NiAs-type VP: calculated and measured properties

Formation energy: calculated: LDA -0.948 eV/atom; PBE+D3(BJ)-ATM -0.922 eV/atom; PET-OMat-S (machine-learned potential) -0.836 eV/atom; r2SCAN+rVV10 -0.932 eV/atom; PET-MAD-S 1.6 (machine-learned potential) -0.9 eV/atom; PBEsol -0.924 eV/atom; r2SCAN -0.918 eV/atom; optB86b-vdW -0.862 eV/atom; PET-OMAD-S (machine-learned potential) -0.917 eV/atom; PBE -0.838 eV/atom; MACE-MPA-0 (machine-learned potential) -0.822 eV/atom; SevenNet-0 (machine-learned potential) -0.829 eV/atom | expt.: -255.2 kJ/mol, or -1.322 eV/atom (formation enthalpy, 298 K, relative to red phosphorus)
Lattice constant c: calculated: PBE 6.264 Å; PBEsol 6.254 Å; LDA 6.214 Å | expt.: 6.22 Å (diffraction)
Density: calculated: PBEsol 5.279 g/cm³; optB86b-vdW 5.15 g/cm³; PBE 5.094 g/cm³; r2SCAN+rVV10 4.91 g/cm³; r2SCAN 4.86 g/cm³; LDA 5.374 g/cm³ | expt.: 4.993 g/cm³ (X-ray); 5 g/cm³ (specific gravity); 4.7 g/cm³ (NiAs type, 298 K)
Lattice constant a: calculated: PBEsol 3.085 Å; PBE 3.137 Å; LDA 3.067 Å | expt.: 3.18 Å (NiAs type)
Volume: calculated: SevenNet-0 (machine-learned potential) 13.39 Å³/atom; LDA 12.66 Å³/atom; PET-OMat-S (machine-learned potential) 13.27 Å³/atom; PET-MAD-S 1.6 (machine-learned potential) 13.29 Å³/atom; r2SCAN 13.99 Å³/atom; MACE-MPA-0 (machine-learned potential) 13.18 Å³/atom; CHGNet 0.3.0 (machine-learned potential) 13.26 Å³/atom; PBE 13.36 Å³/atom; optB88-vdW 13.6 Å³/atom; PBE+D3(BJ)-ATM 12.86 Å³/atom; r2SCAN+rVV10 13.84 Å³/atom; optB86b-vdW 13.22 Å³/atom; PET-OMAD-S (machine-learned potential) 12.87 Å³/atom; PBEsol 12.88 Å³/atom | expt.: 13.62 Å³/atom (diffraction)